DFT results

According to rev-vdW-DF2, a neutral Br vacancy (V_Br) in CrOBr (space group No. 59) (24 atoms/cell) has an average outward displacement of the defect's nearest neighbors of 0.014 Å and a displacement d_max of the most displaced host atom of 0.130 Å.
When CsI (Pm-3m) is measured, the volume is 47.62 Å³/atom (diffraction). At the PET-OMAD-S (machine-learned potential) level, CsI (space group Fm-3m) shows a cell volume per atom of 55.6 A^3/atom.
According to DFT-PBEsol, a neutral Si vacancy (V_Si) in LuScSi2O7 (space group No. 5) (relative to the pure elements, supercell of 33 atoms) (remark: doubtful) has a defect formation enthalpy ΔHf of 15.85 eV.
At the MACE-MPA-0 (machine-learned potential) level, Ba4HfTiZr2O12 (space group No. 139) shows a cell volume per atom of 14.7 A^3/atom.
According to RPBE, the (110) surface of Ga2PSb (space group Pmn21) (10.7 Å film) (remark: doubtful: it includes the strain energy of another functional's geometry) has a surface energy per unit area of 0.27 J/m2.
At the SevenNet-l3i5 (machine-learned potential) level, the (110) surface of Heusler Co2MnSi (space group Fm-3m) (5.9 Å film) shows a surface energy per unit area of 1.77 J/m2.
According to DFT-PBE, Ge3SSeTe (space group No. 8) has a unit-cell parameter a of 17.64 Å, a cell parameter along the b axis of 4.006 Å, a unit-cell parameter c of 4.260 Å, a crystal density of 5.099 g cm⁻³, an average nearest-neighbour interatomic distance of 2.616 Å and a lattice parameter β (conventional cell) of 98.96 deg.
At the hybrid DFT (HSE06) level, a 2D sheet of C (at an in-plane biaxial strain of +2%) shows a calculated highest occupied to lowest unoccupied eigenvalue gap of 0.000 eV.